With HSE06 hybrid DFT, we obtain for the (110) surface of HfTiTe4 (space group Imma) (11.0 Å film) a conduction band minimum below the vacuum level of 5.02 eV.
With rev-vdW-DF2, we obtain for a 2D slab of GeI₂ (space group P6₃mc, #186) (4-layer) (remark: doubtful) a conduction band minimum below the vacuum level of 3.73 eV.
With HSE06+D3(BJ), we obtain for a sheet of GeP (space group R-3m) (2 layers) a conduction band minimum below the vacuum level of 4.42 eV.
With PBEsol+D3(BJ), we obtain for a (112̄0)-oriented film of LiSn₃BiTe₅ (thickness: approx. 9 Å, indexing: ordered cell) a conduction band minimum below the vacuum level of 3.90 eV.
With HISS, we obtain for the (100) surface of CoPSe (space group P21/c) (16.6 Å film) a conduction band minimum below the vacuum level of 4.28 eV.
Calculations on Cd₂ZnSeTe₂ (100) (space group I4̄m2, #119) (6.6-Å-thick slab) with r2SCAN meta-GGA yield a conduction band minimum below the vacuum level of 3.67 eV.
With r2SCAN meta-GGA, we obtain for ZrSe₂ (100) (space group Pca2₁, #29) (10.0-Å-thick slab) a conduction band minimum below the vacuum level of 3.24 eV. In experiments on ZrSe2 (P-3m1), the electron affinity is 5.02 eV ((001) face, photoemission threshold minus known band gap).
Calculations on SrGeF₆ (110) (space group Fm3̄m, #225) (5.9-Å-thick slab) with HSE06 hybrid DFT yield a conduction band minimum below the vacuum level of 2.56 eV.
Calculations on a v_Se (q = 0) center in a sheet of In₂SeS (simulation box of 32 atoms) with r2SCAN meta-GGA (remark: doubtful) yield a conduction band minimum below the vacuum level of 4.52 eV.
With DFT-LDA, we obtain for a sheet of CdBr2 (space group R-3m) (3 layers) a conduction band minimum below the vacuum level of 4.01 eV.
Calculations on RbMo₃Se₃ (0001) (space group P6₃/m, #176) (8.9-Å-thick slab) with HISS+SOC yield a conduction band minimum below the vacuum level of 4.12 eV.
With DFT (PBEsol), we obtain for Na₂LiPSe₄ (100) (space group I4̄, #82) (14.2-Å-thick slab) a conduction band minimum below the vacuum level of 4.04 eV.
Calculations on In₃Al₂P₅ (100) (space group C2, #5) (9.0-Å-thick slab) with HSE06 hybrid DFT yield a conduction band minimum below the vacuum level of 4.33 eV.
Calculations on the (010) surface of IrSiTe (space group P21/c) (6.3 Å film) with r2SCAN meta-GGA yield a conduction band minimum below the vacuum level of 4.68 eV.
Calculations on K₂BaCd₂Te₄ (010) (space group C2/m, #12) (9.2-Å-thick slab) with HSE06 hybrid DFT yield a conduction band minimum below the vacuum level of 2.73 eV.
Calculations on BaO (101̄0) (space group P6₃/mmc, #194) (15.6-Å-thick slab) with HSEsol yield a conduction band minimum below the vacuum level of 0.88 eV. As measured, BaO (Fm-3m) has an electron affinity of 1.3 eV.
Calculations on CsRbBr₂F₂ (110) (space group I4mm, #107) (11.8-Å-thick slab) with DFT (PBEsol) yield a conduction band minimum below the vacuum level of 3.11 eV.
With HISS, we obtain for a 2D slab of PtS₂Cl₂ (space group C2/m, #12) (4-layer) a conduction band minimum below the vacuum level of 6.05 eV.
With HSE06 hybrid DFT, we obtain for KEuPdO₃ (100) (space group C2/m, #12) (12.6-Å-thick slab) a conduction band minimum below the vacuum level of 2.14 eV.
Calculations on Pb₄SnS₂Se₃ (010) (space group Cm, #8) (6.4-Å-thick slab) with DFT (PBEsol) yield a conduction band minimum below the vacuum level of 3.99 eV.
With GAM, we obtain for a v_Ge (q = 0) center in a sheet of CuGeO₃ (simulation box of 30 atoms) (remark: not the ground state; doubtful) a conduction band minimum below the vacuum level of 6.68 eV.
With DFT (PBEsol), we obtain for Ba₂MgB₂S₆ (100) (space group C2/m, #12) (14.9-Å-thick slab) a conduction band minimum below the vacuum level of 2.74 eV.
Calculations on Sr₂Sb₂Te (101) (space group I4/mmm, #139) (12.5-Å-thick slab) with r2SCAN meta-GGA yield a conduction band minimum below the vacuum level of 2.51 eV.
With HSE06 hybrid DFT, we obtain for a 2D slab of SnGeO₃ (space group P2₁/c, #14) (2-layer) a conduction band minimum below the vacuum level of 3.32 eV.
Calculations on FrLi₂As (010) (space group Pmmn, #59) (7.0-Å-thick slab) with HISS yield a conduction band minimum below the vacuum level of 1.80 eV.
Calculations on a 2D slab of CrOCl (space group Pmmn, #59) (2-layer) with LDA+U yield a conduction band minimum below the vacuum level of 5.44 eV.
With HSE12, we obtain for Fr₂NbSeBr₅ (100) (space group I4mm, #107) (15.1-Å-thick slab) a conduction band minimum below the vacuum level of 4.18 eV.
Calculations on a 2D slab of VNICl₃ (space group P1̄, #2) (2-layer) with HLE17 yield a conduction band minimum below the vacuum level of 7.03 eV.
With SCAN+rVV10, we obtain for the (101) surface of Cs2PoCl2Br4 (space group I4/mmm) (6.3 Å film) a conduction band minimum below the vacuum level of 3.47 eV.
Calculations on RbPbTlBr₆ (112̄0) (space group P312, #149) (7.5-Å-thick slab) with mBEEF yield a conduction band minimum below the vacuum level of 5.08 eV.
Calculations on the (11-20) surface of Mg2Cd3S4Se (space group R3m) (8.2 Å film) with r2SCAN meta-GGA yield a conduction band minimum below the vacuum level of 3.78 eV.
With HSE06 hybrid DFT, we obtain for VGe₂O₆ (001) (space group C2/c, #15) (5.2-Å-thick slab) (remark: doubtful) a conduction band minimum below the vacuum level of 5.28 eV.